Simulation summary

compound; symmetry; system; experimental value; method; remark; result
Mg15SnB144N16; R3m; gap: HSE06, wavelength: 589, thickness: 500; -; r2SCAN with independent particles and HSE06's gap; -; "variation of the optical absorption onset with polarisation 0.42 eV; absorption coefficient at 589 nm 1.05 per μm; theoretical maximum solar cell efficiency for a film 500 nm thick 15.1 %; ion-clamped dielectric constant within the independent-particle approximation (IPA) 7.26"
Y2PbS; I41/amd; face: (0 0 1); -; r2SCAN, with faces that a learned potential relaxed and DFT didn't; -; nanoparticle formation energy ΔE_f at a size of 5 nm, using slab models relaxed only with a machine-learned interatomic potential -1.263 eV/atom
Ba1 Ge1 O6 Te1; P-6c2, #188; (0001) facet; -; r2SCAN meta-GGA; -; "E_ad of H2O on a metal(loid) cation -1.12 eV; E_ad of NH3 on a metal(loid) cation -0.87 eV; adsorption energy difference (H2O minus NH3) at a metal or metalloid cation site -0.25 eV"
Cd3TeS2; Fdd2; -; -; evGW0; -; calculated VBM–CBM gap 2.0 eV
CaTeO3; Pmmn; -; -; HSE06+D3; -; net magnetization 0.0 μB/atom
Cu6 Mg1 O8; Fm-3m, #225; -; -; r2SCAN meta-GGA; -; calculated VBM–CBM gap 0.0 eV
Cu1 Ni1 Sc1; Cmcm, #63; -; -; r2SCAN meta-GGA; -; K_0 126 GPa
B3 Hf1 Ta1; Cmcm, #63; -; -; r2SCAN+rVV10; -; net magnetization 0.0 μB/atom
corundum-type Ti2O3; R-3c; (11-20) surface; Ti2O3 (R-3c): work function 3.9 eV (single crystal, (10-12) face, UHV cleaved); r2SCAN+rVV10; -; electron work function 3.8 eV
Lu1 Mn2 Si2; I4/mmm, #139; -; -; r2SCAN meta-GGA; -; formation enthalpy -0.6 eV/atom
Al1 Se3 Y4; Pm-3m, #221; -; -; r2SCAN+rVV10; -; "mass density 5.24 g cm⁻³; energy relative to competing phases 19 meV atom⁻¹; energy of cohesion 5.31 eV/atom; density of states at the Fermi energy 0.28 per eV per atom"
Be1 Cd1 Ge2 P4; I-42m, #121; (1 0 2) facet; -; r2SCAN meta-GGA; -; surface energy per unit area 0.8 J/m2
Ti3Co4Ga; R-3m; -; -; r2SCAN meta-GGA; -; "√⟨v_F²⟩ 3.16 10⁵ m/s; ħω_p,a 2.29 eV; intraband plasma frequency for b-axis polarisation 2.29 eV; ω_p,c 2.57 eV"
Cd1 O4 Rh2; Pnma, #62; -; -; r2SCAN meta-GGA; -; formation enthalpy -1.0 eV/atom
GaSb (gallium antimonide); P4/nmm, #129; (1 0 3) facet; GaSb (zincblende, F-43m): work function 4.76 eV; r2SCAN+rVV10; -; electron work function 4.6 eV
Sr2PtZn3; Fmmm; (111) surface; -; r2SCAN meta-GGA; on (111), C next to Sr and Zn, H to Pt; r2SCAN dissociative adsorption energy of CH4 (adjacent fragments) 0.05 eV
Pd3 Te2; Cmcm, #63; (1 3 0) facet; -; r2SCAN meta-GGA; -; surface energy per unit area 0.5 J/m2
Ag2 Cd2 Se5 Sn1; C2/m, #12; -; -; r2SCAN+rVV10; -; K_0 71 GPa
Cd2V2O7 (cadmium pyrovanadate); P-1, #2; Si_V; -; r2SCAN, against HSE06's band edges; -; depth of the donor charge transition level from the CBM 2.62 eV
TaBe3; R-3m; (0001) surface, slab: large; -; r2SCAN meta-GGA; -; adsorption energy E_ads of O at the r2SCAN level -2.48 eV
alpha-Zr5Si4; -; (2 0 1) facet; -; r2SCAN meta-GGA; -; electron work function 4.0 eV
Cd5 Se4 Te1; R3m, #160; -; CdSe0.8Te0.2 (alloy, P63mc): band gap 1.56 eV (film, optical absorption); r2SCAN meta-GGA; -; calculated minimum vertical gap between the valence and conduction bands 0.45 eV
Ga1 Ge1 Tc1; I4/mmm, #139; -; -; r2SCAN meta-GGA; -; "modulus of rigidity 78 GPa; E 198 GPa"
Pd2 Zr1; I4/mmm, #139; V_Pd^0, Pd-rich; -; r2SCAN meta-GGA; -; formation energy 1.9 eV